| formula | symmetry | case | theory | volume per atom [Å^3/atom] | expt. |
|---|---|---|---|---|---|
| Au2CuMg3 | Cmmm, no. 65 | - | mBEEF | 16 | - |
| scheelite CaO4W | - | - | DFT-r2SCAN | 13 | volume 13.03 Å³/atom (diffraction) |
| InGa2P3 | Cmc21 | - | DFT-PBEsol | 22 | - |
| P2SiZn | Pna21, no. 33 | - | DFT-HSE06 | 19 | - |
| GeMoNi | Pnma, no. 62 | - | DFT-r2SCAN | 13 | - |
| Ta3Pd2 | I4/mmm | +2% biaxial strain in the (001) plane | DFT-PBEsol | 17 | - |
| ZrVBr6 | P-31m | - | r2SCAN+D3(BJ)-ATM | 31 | - |
| As4Ga5Sb | I-4m2, no. 119 | - | GFN1-xTB (tight binding) | 25 | - |
| Na2CdSnS4 | I-4 | - | DFT-r2SCAN | 27 | - |
| FRuS | P3m1, no. 156 | - | optB86b-vdW | 15 | - |
| Ga2N3ScZr6 | C2/m, no. 12 | - | DFT-HSE06 | 17 | - |
| rock-salt NZr | - | (110) plane strained biaxially by -0.8% | PET-MAD-S 1.6 (machine-learned potential) | 12 | unstrained NZr (Fm-3m): volume 11.99 Å³/atom (diffraction) |
| As2Se3 | C2/m, no. 12 | -1.5% [100] uniaxial strain | r2SCAN+D3(BJ) | 24 | unstrained As2Se3 (C2/m): volume 23.13 Å³/atom (diffraction) |
| N3TiVZr | Imm2, no. 44 | - | DFT-PBEsol | 10 | - |
| ScPdCuNi3 | R3m | - | PET-OMat-S (machine-learned potential) | 13 | - |
| BCCa4Co4Si2 | C2/m, no. 12 | - | DFT-PBEsol | 17 | - |